DFT results

We ran PET-OMat-S (machine-learned potential) on Ru3Co2Al5 (C2/m) and found that its volume per atom is 12.9 Å^3/atom.
When Au₃Pb (Fm3̄m) is calculated with PBEsol, the volume per atom is 19.6 Å^3/atom.
When ordered Zr₀.₅Ti₀.₅O₂ (Cm) (-1.6% uniaxial strain along [010]) is calculated with PET-OMAD-S (machine-learned potential), the volume per atom is 13.2 Å^3/atom.
When GaAlPSb (Pmm2) is calculated with PBEsol, the volume per atom is 24.3 Å^3/atom.
We ran LDA on ordered Hf₀.₅Zr₀.₅O₂ (Pmmn) and found that its volume per atom is 10.7 Å^3/atom.
When Pb₃S₂Se (I4/mmm) (+1.5% uniaxial strain along [001]) is calculated with PBEsol, the volume per atom is 27.0 Å^3/atom.
We ran PBE on YZnIn (Imma) and found that its volume per atom is 22.5 Å^3/atom.
We ran PBEsol on NaAuBr₂ (R3̄m) and found that its volume per atom is 24.4 Å^3/atom.
We ran PBE on ordered Mg₀.₂₅Cd₀.₅Zn₀.₂₅S (Pmmm) (at 3 GPa) and found that its volume per atom is 18.5 Å^3/atom.
We ran r2SCAN on Cs₂CuInI₆ (Fm3̄m) (at 4 GPa) and found that its volume per atom is 35.1 Å^3/atom.
We ran PBEsol on In₂GaSb₃ (Imm2) and found that its volume per atom is 32.5 Å^3/atom.
When wurtzite CdS (+3% uniaxial strain along [11-20]) is calculated with PBEsol, the volume per atom is 24.8 Å^3/atom. In the lab, unstrained CdS (P63mc) shows a volume of 25.12 Å³/atom (diffraction).
We ran PBE on K₂LiScCl₆ (Fm3̄m) and found that its volume per atom is 25.9 Å^3/atom.
When Zr₆CN₅ (P2/m) (+3.6% uniaxial strain along [100]) is calculated with PET-OMat-S (machine-learned potential), the volume per atom is 12.5 Å^3/atom.
We ran PBEsol on ordered Cd₀.₅Hg₀.₅SnS₂ (P3m1) and found that its volume per atom is 25.6 Å^3/atom.
When IrAgCd₄Ga₂ (R3m) is calculated with optB88-vdW, the volume per atom is 20.6 Å^3/atom.